Calculated properties

According to PET-OMat-S (machine-learned potential), Ta (P63/mmc) has an atomic volume of 18.8 Å³ per atom. Measurements on Ta (P-421m) find a volume of 18.34 Å³/atom (diffraction).
According to r2SCAN, ordered Cs2CaCl2I0.5Br1.5 (Amm2) has an atomic volume of 38.8 Å³ per atom.
At the r²SCAN+SOC level, the (010) surface of NbW3Mo6 (P21/m) (8.9 Å film) (remark: doubtful: it includes the strain energy of another functional's geometry) shows a surface energy σ of 3.12 J/m^2.
At the rMS-RPBEl level, the (11-20) surface of CaNiSi2 (P63/mmc) (3.8 Å film) shows a D(E) averaged from about 0.2 eV below to about 0.2 eV above EF of 0.703 states/eV per atom.